Computed values

Si-polar (111) surface of zinc-blende SiC at −1% applied strain with CN at two-thirds of the sites and antimony at the rest
functional: PBEsol
remark: counted from the hydrogen-terminated face
change in surface stress: -5.36 N/m

B2 rhodium aluminide(1 1 0) (Pm-3m)
functional: r2SCAN
Ead (intact H2, r2SCAN): -0.57 eV

WNb4Te2S2 (C2/m)
functional: r²SCAN+rVV10
crystallographic density Dx: 8.65 g/cm3
cohesive energy of the solid: 5.80 eV per atom
DOS(EF): 0.527 per eV per atom

Dy2S3 (Pnma)
functional: HSE06
remark: 4f levels left out
calculated direct band gap: 1.51 eV
measured: band gap = 1.77 eV (orthorhombic)

YKO2 (R-3m)
functional: G0W0@r²SCAN
offset of the lowest direct bandgap above the fundamental bandgap in one-shot GW before excitonic corrections: 0.00 eV

actinium oxide (Ac2O3) (P-3m1)
functional: r2SCAN
mean specific surface energy of the Wulff polyhedron: 0.74 J m-2
fraction of the Wulff shape covered by the predominant {hkl} family: 83 %
equilibrium crystal shape (ECS) flatness: 1
elongation of the Wulff shape: 1
degree of sphericity of the equilibrium crystal habit: 0.85
energy of formation of a 5 nm nanocrystal: -3.481 eV per atom

MoSe2 with Nb impurities at 10^19.4 cm⁻³, grown at 1100 °C under conditions corresponding to 0.7 on a scale from anion-poor (0) to anion-rich (1)
functional: VASP (PBEsol)
log₁₀ of the hole density in cm⁻³: 18.96
thermal ionisation energy of the acceptor: 0.0840 eV
log10 dopant solubility [cm^-3]: 21.17
solute supersaturation Δμ: -1.00 eV

ZnTe with P impurities at 10^17.4 cm⁻³, grown at 420 °C under conditions corresponding to 0.2 on a scale from anion-poor (0) to anion-rich (1)
functional: VASP (PBEsol with hybrid band edges)
remark: in holes, at the solubility limit
base-10 logarithm of the doping limit per cm³: 17.36

Si: silicon with 1 C and 2 Si added, structure 7fd82e
functional: our DFT code (PBEsol)
ΔE vs. initial structure: 0.91 eV

AlCo3O6 (R3)
functional: r2SCAN
crystallographic density Dx: 5.88 g/cm3
energy relative to competing phases: 21 meV atom⁻¹
cohesive energy of the solid: 5.28 eV per atom

MgIn2Se4 (Imma)
functional: HSE06+D3
calculated direct band gap: 1.16 eV
crystallographic density Dx: 5.49 g/cm3
energy relative to competing phases: -8 meV atom⁻¹

cubic Laves phase Rh2La(1 1 1), another cut
functional: r2SCAN
surface energy per unit area: 1.61 J m-2

Ru3NaKAs3 (P4mm)
functional: r²SCAN+rVV10
calculated band gap: 0.00 eV

MgCN2 (P63/mmc)
functional: r2SCAN
enthalpy of formation: -0.76 eV per atom
measured: MgCN2 (R-3m): formation enthalpy = -61 kcal/mol (298 K)

GaPtLa (Pnma)
functional: r2SCAN
magnetic moment per atom: 0.00 μB per atom

Nb2SiTe2 (R3m)
functional: r²SCAN+rVV10
magnetic moment per atom: 0.00 μB per atom

fluorite neptunium dioxide
functional: HSE06
calculated direct band gap: 2.98 eV
crystallographic density Dx: 11.27 g/cm3
measured: density = 11.14 g/cm³ (fluorite, crystalline density)

Er4ReHO3(C2O4)2(HPO3)3·8H2O (P1)
functional: r2SCAN
crystallographic density Dx: 3.92 g/cm3
energy relative to competing phases: 145 meV atom⁻¹

Pb2TeO5 (C2/c)
functional: HSE06
calculated band gap: 3.35 eV

F–Si(μ-S)Si–OH surface dimer
functional: VASP (PBE, initial state)
right-atom Si 2p BE shift: 0.51 eV

LiSbO3 (R-3)
functional: evGW0 from PBE
minimum direct band gap (evGW0): 6.02 eV

CH3/H-functionalized Ge(111) (CH3:H = 2:1, ε = +1%)
functional: PBEsol
remark: counted from the hydrogen-terminated face
change in surface stress: 0.00472 N/m

yttrium palladium bismuthide (YPdBi) (P4/nmm), (0 0 1) facet
functional: r²SCAN+rVV10
surface energy per unit area: 0.68 J m-2

2H-AgGaO2 (P63/mmc)
functional: r²SCAN+rVV10
enthalpy of formation: -1.47 eV per atom

Co23B6 (Fm-3m), (111) surface
functional: PET-MAD
non-dissociative N2 adsorption energy for structures optimised and evaluated with a machine-learning interatomic potential: -1.07 eV

NbAu3Te4 (P-43m)
functional: r²SCAN+rVV10
mean atomic volume: 29.9 Å^3/atom

alphaII-vanadyl phosphate
functional: r2SCAN
magnetic moment per atom: 0.00 μB per atom

RuLaGe(0 0 1) (P4/nmm)
functional: RPBE
DFT (RPBE) adsorption energy for N*: -0.13 eV

Mo2NaK3O8 (C2/c)
functional: r2SCAN
mean atomic volume: 16.9 Å^3/atom
measured: volume = 17.14 Å³/atom (290 K, diffraction)

GaRu2Ge(1 0 0) (P4/mmm)
functional: RPBE
DFT (RPBE) adsorption energy for H*: -0.26 eV
RPBE-calculated adsorption energy E_ads for CH3: 0.92 eV
RPBE-calculated ΔE_ads(H) − ΔE_ads(CH3): -1.18 eV

CdTe with 25% ZnTe, doped with 10^17.4 cm⁻³ As, grown at 420 °C with anion share 0.2
functional: our DFT code (r²SCAN)
remark: an upper limit
base-10 logarithm of the compensating charge per cubic centimeter: 12

barium monosilicide (BaSi) (Cmcm)
functional: PBE
crystallographic density Dx: 4.35 g/cm3
energy relative to competing phases: -39 meV atom⁻¹
cohesive energy of the solid: 3.67 eV per atom
DOS(EF): 0.32 per eV per atom
measured: density = 4.433 g/cm³ (X-ray)